DFT (PBE) gives Ta5Os2B4 (Immm) a calculated E_gap of 0.00 eV.
r2SCAN meta-GGA gives LiSi2BO6 (I-4) a volume per atom of 10.5 Å^3/atom. Measurements on LiSi2BO6 (P21) find a volume of 11.12 Å³/atom (diffraction).
r²SCAN+U gives Ba2MgMoO6 (Fm-3m) a net magnetic moment μ of 0.00 μB per atom.
r²SCAN+rVV10 predicts that NbCoPt2 (I4/mmm) has a density of 15.42 g/cm3, a formation energy with respect to competing phases of 28 meV per atom, a cohesive energy E_c of 6.55 eV/atom and a total DOS at the Fermi energy of 0.34 per eV per atom.
DD-r²SCANH gives LiSiBO4 (I-4) an excess of the smallest direct bandgap over the fundamental bandgap at the DD-r2SCANH level of 0.54 eV.
DFT (PBE) predicts that Gd7Pd3 (P63mc) has a density of 8.47 g/cm3, a formation energy with respect to competing phases of -9 meV per atom, a cohesive energy E_c of 4.23 eV/atom and a total DOS at the Fermi energy of 1.23 per eV per atom.
r2SCAN meta-GGA predicts that LiBH2S (Cmme) has a density of 0.93 g/cm3 and a cohesive energy E_c of 3.53 eV/atom.
r2SCAN meta-GGA predicts that Tl4(CO3)F2 (Cm) has a volume per atom of 20.0 Å^3/atom.